PBE+D3 gives a neutral indium-on-aluminum antisite defect (InAl) (site 2 of 3) in In2Al3As5 (space group #8) (supercell size: 30 atoms) a calculated largest Eg near the Fermi energy of 0.720 eV and a calculated highest occupied to lowest unoccupied eigenvalue gap of 0.720 eV.

vdW-DF-cx predicts that CaC2-type barium peroxide has a calculated largest Eg near the Fermi energy of 2.202 eV and a calculated highest occupied to lowest unoccupied eigenvalue gap of 2.202 eV.

PBE+D3(BJ) predicts that Ga4TeSSe2 (space group #156) has a calculated largest Eg near the Fermi energy of 0.583 eV and a calculated highest occupied to lowest unoccupied eigenvalue gap of 0.583 eV.

SCAN predicts that Hf2ZrSnO8 (space group Fmm2) has a calculated largest Eg near the Fermi energy of 4.320 eV and a calculated highest occupied to lowest unoccupied eigenvalue gap of 4.320 eV.

TPSS predicts that gallium incorporated on the silicon sublattice (GaSi) (site 7 of 7) in GeSi7 (space group #160) (site fraction 1/28) has a calculated largest Eg near the Fermi energy of 0.410 eV and a calculated highest occupied to lowest unoccupied eigenvalue gap of 0.000 eV.

PBEsol gives O3-NaRhO2 a calculated largest Eg near the Fermi energy of 1.183 eV and a calculated highest occupied to lowest unoccupied eigenvalue gap of 1.183 eV. As measured, it has a band gap of 1.8 eV (298 K, UV-vis diffuse reflectance).

r²SCAN predicts that N substituting for O in rutile HfO2 (space group P42/mnm) (1 in 16) has a calculated largest Eg near the Fermi energy of 2.574 eV and a calculated highest occupied to lowest unoccupied eigenvalue gap of 1.561 eV. Experimentally, undoped HfO2 (phase not stated) has a band gap of 5.8 eV.

B3LYP predicts that zinc incorporated on the copper sublattice (ZnCu) in CsCuO2 (space group #63) (x_Zn = 12.5%) (remark: doubtful) has a calculated largest Eg near the Fermi energy of 2.296 eV.

PBE predicts that WS3 (tungsten trisulfide) (space group #130) has a calculated largest Eg near the Fermi energy of 0.936 eV and a calculated highest occupied to lowest unoccupied eigenvalue gap of 0.936 eV.

HSEsol predicts that N substituting for S in CdZnSSe (space group P3m1) (under -1% of biaxial strain in the (0001) plane (on the ordered crystal's own axes), 1 in 9) has a calculated largest Eg near the Fermi energy of 1.546 eV, a calculated highest occupied to lowest unoccupied eigenvalue gap of 0.092 eV, a total spin moment ms of the cell of 1 μ_B and a maximum atom-resolved spin moment of 0.187 μ_B. Experiment gives Cd0.5Zn0.5S0.5Se0.5 (wurtzite, P63mc) a band gap of 2.45 eV (film, 300 K, optical transmission).

HSE06 gives a neutral P interstitial in InAl2P3 (space group P3m1) (24-atom cell) a calculated largest Eg near the Fermi energy of 0.487 eV and a calculated highest occupied to lowest unoccupied eigenvalue gap of 0.000 eV.

r²SCAN predicts that iodine incorporated on the tellurium sublattice (ITe) in MgTe (magnesium telluride) (space group #216) (site fraction 1/16) has a calculated largest Eg near the Fermi energy of 2.842 eV and a calculated highest occupied to lowest unoccupied eigenvalue gap of 0.000 eV. Measurements on undoped MgTe (F-43m) find a band gap of 3.6 eV.